First-principles data

BrCl5Cs2Po in I4mm, (100) biaxial strain, ε = +1%; DD-r2SCANH; theoretical smallest direct gap: 5.473 eV
h-BN; QSGW (remark: doubtful: the step to a band edge, which was taken from another method's bands, may not hold here); theoretical smallest direct gap: 7.355 eV; vs experimental value: BN (hexagonal (layered), P63/mmc): smallest direct gap 6.42 eV (film, 300 K, photocurrent excitation spectroscopy)
Ir$_3$Rb$_2$CsTe$_6$ in Cm, #8; r2SCAN meta-GGA; theoretical smallest direct gap: 1.266 eV
Sr$_2$H$_3$Br in P$\bar{3}$m1, #164, keeping the Ba$_2$H$_3$Br lattice; DD-RSH-CAM; theoretical smallest direct gap: 3.834 eV
Ag2InBS4 in I-4, +2% biaxial strain in the (001) plane; sX-LDA; theoretical smallest direct gap: 2.124 eV
WSCl$_4$ in P$\bar{1}$, #2; DD-r2SCANH; theoretical smallest direct gap: 3.709 eV
GaMg$_2$AgSe$_4$ in I$\bar{4}$2m, #121; HSE06 hybrid DFT; theoretical smallest direct gap: 2.488 eV
Zn$_3$HgSe$_2$Te$_2$ in Cm, #8; HSE06 hybrid DFT; theoretical smallest direct gap: 0.972 eV
PbSrNa$_2$I$_6$ in R3, #146; r2SCAN meta-GGA; theoretical smallest direct gap: 3.828 eV
Cd$_3$MgS$_4$ in R3m, #160, (10$\bar{1}$0) biaxial strain, ε = -3%; HSE06 hybrid DFT; theoretical smallest direct gap: 2.408 eV; energy relative to the unstrained cell: 11.96 meV/atom; mean in-plane stress, positive in tension: -2.561 GPa
Al$_4$PAs$_2$Sb in R3m, #160, +2% [0001] uniaxial strain; r2SCAN meta-GGA; theoretical smallest direct gap: 1.041 eV
Mg3Al2O6 in R3m; DSH; theoretical smallest direct gap: 7.435 eV
Al$_2$AgLiSe$_4$ in I$\bar{4}$, #82; DFT (PBEsol); theoretical smallest direct gap: 2.022 eV
AlAgS$_2$ in Pna2$_1$, #33, at p = 2 GPa; DFT (PBEsol); theoretical smallest direct gap: 2.057 eV; vs experimental value: AlAgS2 (chalcopyrite, I-42d) at ambient pressure: band gap 3.13 eV
In2Al2PSb2As in C2; DFT-LDA; theoretical smallest direct gap: 0.826 eV
beta-Ga2O3 in C2/m, -1% uniaxial strain along [010]; HSE06 hybrid DFT; theoretical smallest direct gap: 4.266 eV; vs experimental value: unstrained Ga2O3 (β, C2/m): smallest direct gap 4.9 eV (ARPES)